First-principles data

Experiment gives unstrained TaS2 (P63/mmc) a volume of 19.18 Å³/atom (diffraction).
Task: estimate the HSE06+D3(BJ) result for 2H-TaS2 (+1.5% (0001) biaxial strain).
Answer: atomic volume 18.5 Å3/atom

Task: estimate the HSE06 result for Mg4CuGa (space group I422) (+3% biaxial strain in the (100) plane).
Answer: atomic volume 19.8 Å3/atom

Q: What does r²SCAN+rVV10 give for AgHSe (space group #39) (+1% (100) biaxial strain)?
A: The atomic volume is 20.2 Å3/atom.

Q: What does r²SCAN+SOC give for VGa (space group Cmcm) (-0.75% biaxial strain in the (001) plane)?
A: The atomic volume is 13.8 Å3/atom.